## Li5CuO4 (space group C2/m), neutral copper vacancy, 40-atom cell
r2SCAN+rVV10 results
computed max. energy gap near E_F: 0.521 eV
computed energy gap between occupied and unoccupied states: 0.521 eV

## VS2N3Cl2 (space group P-1)
HSE06+D3(BJ) results
computed max. energy gap near E_F: 1.626 eV
computed energy gap between occupied and unoccupied states: 1.626 eV

## beta-magnesium molybdate (space group C2/m), gold-for-molybdenum substitution (site 1 of 2), 1 in 4
HSEsol results
computed max. energy gap near E_F: 1.800 eV
computed energy gap between occupied and unoccupied states: 1.800 eV
cell spin magnetic moment: 3 μ_B
maximum site-projected spin moment: 0.793 μ_B
experiment: undoped MgMoO4 (C2/m): band gap = 4.97 eV (single crystal, optical absorption edge)

## Mg3Cd2HgS6 (space group Cm)
DFT (LDA) results
computed max. energy gap near E_F: 1.348 eV
computed energy gap between occupied and unoccupied states: 1.348 eV

## Ge7S2Te5 (space group Cm)
DFT (LDA) results
computed max. energy gap near E_F: 0.444 eV
computed energy gap between occupied and unoccupied states: 0.444 eV

## CoPtF6 (space group R-3), gallium-for-cobalt substitution, 1 in 4
DFT-HSE06 results
remark: doubtful: the moment doesn't fit the electron count, so bands are partly filled on this k-mesh
computed max. energy gap near E_F: 1.781 eV
computed energy gap between occupied and unoccupied states: 0.000 eV
cell spin magnetic moment: 9 μ_B
maximum site-projected spin moment: 2.772 μ_B

## Sn3PtS7Te (space group R3m)
r2SCAN+D3(BJ) results
computed max. energy gap near E_F: 0.543 eV
computed energy gap between occupied and unoccupied states: 0.543 eV

## MgBrAt (space group C2/m)
DSH results
computed max. energy gap near E_F: 4.553 eV
computed energy gap between occupied and unoccupied states: 4.553 eV

## Mg2Cd3HgTe6 (space group P-4m2), beryllium-for-magnesium substitution, 1 in 8
r2SCAN+rVV10 results
computed max. energy gap near E_F: 1.217 eV
computed energy gap between occupied and unoccupied states: 1.217 eV

## Sr3CuPtO6 (space group C2/c), Sb substituting for Pt, 1 in 4
DFT-PBEsol results
remark: not the ground state
computed max. energy gap near E_F: 1.407 eV
computed energy gap between occupied and unoccupied states: 0.000 eV

## ZnO (space group R3m), neutral Zn vacancy (site 3 of 3), 24-atom cell
DFT-HSE06 results
computed max. energy gap near E_F: 1.708 eV
computed energy gap between occupied and unoccupied states: 0.164 eV
cell spin magnetic moment: 2 μ_B
maximum site-projected spin moment: 0.486 μ_B
experiment: undoped ZnO (phase not stated): band gap = 3.25 eV (nominal ZnOx contact layer)

## CaGa2SiN4 (space group I-42m), neutral native nitrogen interstitial, 32-atom cell
DFT-r2SCAN results
computed max. energy gap near E_F: 1.088 eV
computed energy gap between occupied and unoccupied states: 1.088 eV

## chalcopyrite copper gallium telluride, germanium-for-copper substitution, 1 in 16
DFT-HSE06 results
computed max. energy gap near E_F: 1.217 eV
computed energy gap between occupied and unoccupied states: 0.000 eV
experiment: undoped CuGaTe2 (chalcopyrite, I-42d): band gap = 1.24 eV (direct)

## Mg2Zn3SSe4 (space group Imm2), beryllium-for-magnesium substitution (next to 4 Se), 1 in 10
DFT-HSE06 results
computed max. energy gap near E_F: 2.839 eV
computed energy gap between occupied and unoccupied states: 2.839 eV

## YCo3O6 (space group C2/m)
optB88-vdW results
computed max. energy gap near E_F: 1.003 eV
computed energy gap between occupied and unoccupied states: 1.003 eV

## stannite Cu2HgSnSe4 (space group I-42m)
DFT-HSE06 results
computed max. energy gap near E_F: 0.447 eV
computed energy gap between occupied and unoccupied states: 0.447 eV
experiment: band gap = 0.17 eV (tetragonal)

## hexagonal gallium(II) telluride (space group P63/mmc)
HSE06+D3(BJ) results
computed max. energy gap near E_F: 0.566 eV
computed energy gap between occupied and unoccupied states: 0.566 eV
experiment: GaTe (P63/mmc): smallest direct gap = 1.45 eV (film, optical transmission)

## stibnite antimony(III) sulfide, vanadium-for-antimony substitution (3-fold site), 1 in 16
DFT-HSE06 results
computed max. energy gap near E_F: 1.538 eV
computed energy gap between occupied and unoccupied states: 1.538 eV
cell spin magnetic moment: 2 μ_B
maximum site-projected spin moment: 1.940 μ_B
experiment: undoped Sb2S3 (orthorhombic stibnite, Pnma): band gap = 1.7 eV (single crystal, optical absorption)

## Cd5Zn2Te7 (space group R3m)
DFT-HSE06 results
computed max. energy gap near E_F: 1.540 eV
computed energy gap between occupied and unoccupied states: 1.540 eV

## ordered Sc0.5Al0.5N (space group Pm), neutral nitrogen vacancy (site 1 of 8), 32-atom cell
DFT-HSE06 results
computed max. energy gap near E_F: 1.591 eV
computed energy gap between occupied and unoccupied states: 0.000 eV

## GaAl5P5As (space group Pm), germanium-for-phosphorus substitution (site 3 of 5), 1 in 10
r2SCAN+D3(BJ)-ATM results
computed max. energy gap near E_F: 0.930 eV
computed energy gap between occupied and unoccupied states: 0.000 eV

## AgGaTe2 (space group I-42d), Nb substituting for Ag, 25% Nb
DFT-HSE06 results
computed max. energy gap near E_F: 0.346 eV
computed energy gap between occupied and unoccupied states: 0.157 eV
experiment: undoped AgGaTe2 (I-42d): band gap = 1.36 eV

## HfZrO4 (space group I41md), neutral O vacancy (site 5 of 5), 48-atom cell
DFT-PBEsol results
computed max. energy gap near E_F: 2.777 eV
computed energy gap between occupied and unoccupied states: 1.137 eV

## orthorhombic silicon diselenide
N12 results
computed max. energy gap near E_F: 1.812 eV
computed energy gap between occupied and unoccupied states: 1.812 eV
experiment: SiSe2 (phase not stated): band gap = 2.4 eV